a (010)-oriented ordered In0.75Ga0.25N surface in Cm (film thickness 8.7 Å) was studied in PBEsol+D3(BJ), where its electron affinity χ equals 4.81 eV.

Within LDA, a (11-20)-oriented ordered Ga0.5Al0.5Sb surface in R3m (film thickness 6.6 Å) is found to have an electron affinity χ of 4.91 eV.

a (100)-oriented PbSeSnTe surface in P4/nmm (film thickness 6.6 Å) was studied in LDA, where its electron affinity χ equals 4.33 eV.

a (11-20)-oriented AgCl6Cs2Ga surface in P-3m1 (film thickness 14.8 Å) was studied in HSE06, where its electron affinity χ equals 2.92 eV.

a (100)-oriented θ-Al2O3 surface in C2/m (film thickness 17.4 Å) was studied in HSE06@PBE, where its electron affinity χ equals 2.17 eV. Experimentally, Al2O3 (phase not stated) has an electron affinity of 1.92 eV.

An ultrathin sheet of 2H-MoTe2 (1 layer thick) was studied in rev-vdW-DF2, where its electron affinity χ equals 4.00 eV. As measured, MoTe2 (P63/mmc) has an electron affinity of 4.14 eV (film, 5.6 nm, UPS valence edge combined with the Tauc gap).

Within PBEsol, a (100)-oriented Br4Cd3F2 surface in I4/mmm (film thickness 11.9 Å) is found to have an electron affinity χ of 5.11 eV.

Within PBE, a (001) surface slab of FeS2 (thickness: approx. 8 Å) is found to have an electron affinity χ of 3.99 eV.